DFT results

1. vanadium digermanide (space group P6_222): GGA-PBEsol E_f -0.27 eV atom⁻¹
2. KYCdSe3 (space group Cmcm): HSE06+D3 E_f -1.55 eV atom⁻¹
3. RbZn4P3 (space group R-3m): r²SCAN E_f -0.40 eV atom⁻¹
4. CuZn2InSe4 (space group I-42m): r²SCAN+rVV10 E_f -0.68 eV atom⁻¹
5. ThGa2 (space group I41/amd): GGA-PBEsol E_f -0.67 eV atom⁻¹ [experiment: formation enthalpy = -165.3 kJ/mol, or -0.5711 eV/atom (298.15 K, high-temperature gallium solution calorimetry)]
6. Ga32P32O (space group Cm), treated as non-magnetic: r²SCAN+rVV10 E_f -0.53 eV atom⁻¹
7. KPtSn3 (space group I4mm): r²SCAN E_f -0.40 eV atom⁻¹
8. La3Mg5 (space group Cmmm): r²SCAN E_f -0.08 eV atom⁻¹
9. olivine-type Ca2GeS4: r²SCAN E_f -1.61 eV atom⁻¹
10. Cu6InGe (space group Pmm2): r²SCAN+rVV10 E_f 0.00 eV atom⁻¹
11. cobalt(II,III) sulfide (space group Fd-3m): BEEF-vdW E_f -0.39 eV atom⁻¹ [experiment: formation enthalpy = -360 kJ/mol (298 K, thermochemical tables)]
12. BaAs2P (space group C2/m): r²SCAN+rVV10 E_f -0.80 eV atom⁻¹